Calculated properties

AlB₁₂C₆N₁₀ (Pmm2, orthorhombic) was studied in r2SCAN, where its volume equals 9 Å³/atom.
Within r2SCAN, B2AsP (Pmc21) is found to have a density of 4.19 g/cm³, an energy above competing phases of 37 meV/atom and a cohesive energy of 4.92 eV/atom.
Within DD-r²SCANH with spin-orbit coupling, InAlF4 (Cc) is found to have a computed band gap of 4.0 eV.
Within r2SCAN, the (10-1) surface plane of ordered Ta₀.₅Nb₂.₅Se₄ (Pm, monoclinic) is found to have a surface energy of 0.6 J/m2.
Within r²SCAN+rVV10, AlO(OH) (Cmc21) is found to have a net moment of 0.0 μB/atom.
BiBa₃O₅ (P2₁, monoclinic) was studied in r²SCAN+rVV10, where its density equals 6.62 g/cm³, its energy above competing phases equals 34 meV/atom and its cohesive energy equals 4.97 eV/atom.
NiHf3S6 (C2/m) was studied in HSE06, where its computed band gap equals 0.9 eV.
IrNa₂N (Cmcm, orthorhombic) was studied in r2SCAN, where its energy of formation equals -0.2 eV/atom.
CuLu₂LiSe₄ (Pm, monoclinic) was studied in r²SCAN+rVV10, where its computed band gap equals 1.6 eV.
Within r2SCAN, the (210) surface plane of RhCa₂H₆ (Fm-3m, cubic) is found to have a work function of 2.7 eV.
SnBe₄SrO₇ (F-43m, cubic) was studied in r²SCAN+rVV10, where its bulk modulus equals 200 GPa.
Within r²SCAN+rVV10, the (010) surface plane of MoBi₂₃As₈Te₂₄ (Cm, monoclinic) is found to have a surface energy of 0.5 J/m2.
Hf₄Ge₂N₃ (P6₃/mmc, hexagonal) was studied in r2SCAN, where its computed band gap equals 0.0 eV.
Within r²SCAN+rVV10, Sn₃Ba₉Na₂O₄ (Cmmm, orthorhombic) is found to have a density of 5.18 g/cm³, an energy above competing phases of 40 meV/atom, a cohesive energy of 4.07 eV/atom and a states at Fermi level of 0.07 per eV per atom.
A neutral vacant N site (Va_N) in Al₂CeN₃ (Cmc2₁, orthorhombic) (under nitrogen-rich conditions) was studied in r2SCAN, where its defect formation energy equals 4.4 eV.
Within the study of a defect (r²SCAN+rVV10, against HSE06's band edges), interstitial H in Cd3BeTe4 (P63mc) is found to have a defect's formation energy in mid-gap, under the growth that favours it of 1.79 eV.
Within HSE06, Ce₄La₂O₁₁ (P2₁/c, monoclinic) is found to have a computed least direct gap of 3.69 eV.
Within r2SCAN, the (331) surface plane of AlCrMn₂ (Fm-3m, cubic) is found to have a work function of 4.5 eV.
disodium peroxide (Na₂O₂) (P-62m, hexagonal) was studied in HSE06, where its computed least direct gap equals 4.46 eV.
Zr₆CsO₆N₃ (P-31m, trigonal) was studied in r2SCAN, where its net moment equals 0.0 μB/atom.
Within r2SCAN, Al₂TiGe (I-4m2, tetragonal) is found to have a density of 4.73 g/cm³, an energy above competing phases of 42 meV/atom, a cohesive energy of 4.30 eV/atom and a states at Fermi level of 0.24 per eV per atom.
The (11-20) surface plane of SnIr₂Te (P-6m2, hexagonal) was studied in r2SCAN, where its surface energy equals 1.1 J/m2.
BaMnP₂O₈ (C2/m, monoclinic) was studied in r²SCAN+U, where its net moment equals 0.0 μB/atom.
Ga2Sn2S5 (Pna21) was studied in the study of doping limits (r²SCAN, against HSE06's band edges), where its n-type doping limit below the conduction-band bottom equals 0.75 eV, its p-type doping limit above the valence-band top equals 0.27 eV and its lower doping limit equals 0.27 eV.
1T-nickel ditelluride was studied in r²SCAN+rVV10, where its computed band gap equals 0.0 eV. As measured, NiTe2 (P-3m1) has a band gap of 0 eV (a metal, no gap).
K2CuCrF6 (Fm-3m) was studied in HSE06, where its computed band gap equals 3.1 eV.
Within r2SCAN, Cu₂ScY (Fm-3m, cubic) is found to have a bulk modulus of 84 GPa.
The (105) surface plane of Ir₂CaSi₂ (I4/mmm, tetragonal) was studied in r2SCAN, where its surface energy equals 1.6 J/m2.
Within r2SCAN, the (02-21) surface plane of Ru₆WTi₇ (R-3, rhombohedral) is found to have a surface energy of 3.0 J/m2.
bismuth pyrotitanate (Bi₂Ti₂O₇) (P4₁2₁2, tetragonal) was studied in r2SCAN, where its net moment equals 0.0 μB/atom.
Within PBEsol, W₄VGe₂Si (I4/mcm, tetragonal) is found to have a bulk modulus of 262 GPa.
anosovite-type tritantalum pentanitride was studied in PBEsol, where its volume equals 13 Å³/atom. Experimentally, it has a volume of 12.73 Å³/atom (diffraction).